* Ti3Mo3Ge5 in Cm, No. 8: DFT (PBE) ⟨d_NN⟩ (Ge site, 6-fold coordination) 2.579 Å
* zincblende Sn0.5Ge0.5: GFN1-xTB (tight binding) shear modulus (VRH average) 22.96 GPa, polycrystalline Young's modulus (Hill) 61.63 GPa, stiffness matrix element C11 86.55 GPa, stiffness matrix element C12 54.32 GPa, stiffness matrix element C44 29.11 GPa
* CsCl-type TaRu: optB88-vdW mean atomic volume 15.9 Å3/atom [lab value: volume = 16.19 Å³/atom (diffraction)]
* TiMo3N4 in P-6m2, No. 187: revPBE (remark: doubtful: it includes the strain energy of another functional's geometry) formation energy from the elements -0.51 eV atom⁻¹
* ordered PbS0.5Se0.5 in P4/mmm, No. 123, uniaxially strained by +1% along [001]: MACE-MPA-0 (machine-learned potential) lowest optical-branch frequency at the BZ center (negative for an imaginary mode) -54.89 cm^-1
* Ta2Ru3Co3 in Pmmm, No. 47: DFT (PBE) formation energy from the elements -0.20 eV atom⁻¹
* kutnahorite (CaMnC2O6): DFT (PBEsol) formation energy from the elements -1.92 eV atom⁻¹
* B1 magnesium monoxide, uniaxially strained by -1.5% along [110]: PBE+D3(BJ) hole conductivity effective mass (directional harmonic mean) 0.865 m_e, E(ε) − E(0) 2.302 meV atom⁻¹, longitudinal stress in uniaxial tension (+) or compression (−) -4.954 GPa
* cobaltous chloride, two-dimensional (2D) nanosheet, under an in-plane biaxial strain of +3.6%: HSE06 hybrid DFT theoretical VBM–CBM gap 4.31 eV
* ordered Na0.8Li0.2H in I4/mmm, No. 139: DFT (PBEsol) formation energy from the elements -0.30 eV atom⁻¹
* GeS in F-43m: rVV10 mean atomic volume 28.5 Å3/atom [lab value: GeS (Pnma): volume = 20.48 Å³/atom (diffraction)]
* ordered Zr0.5Ti0.5N in P-6m2, No. 187, (0001)-plane biaxial strain: +1.5%: PET-OMAD-S (machine-learned potential) (remark: without LO-TO splitting) highest-frequency Γ mode without LO–TO splitting 667 cm^-1
* In2GaAs2Sb in P-3m1, No. 164: DFT (PBE) formation energy from the elements 0.00 eV atom⁻¹
* Fe3AlO6 in R3, No. 146: SevenNet-l3i5 (machine-learned potential) mean atomic volume 10.1 Å3/atom
* In2AuSb3 in Cm, Cm order: DFT (PBEsol) density of states N(E) averaged over approximately E_F ± 0.4 eV 0.472 states/eV per atom, relative energy vs. Imm2 ordering -3.601 meV atom⁻¹
* K3NdV2O8 in P2_1/m, No. 11: PBE+U formation energy from the elements -2.71 eV atom⁻¹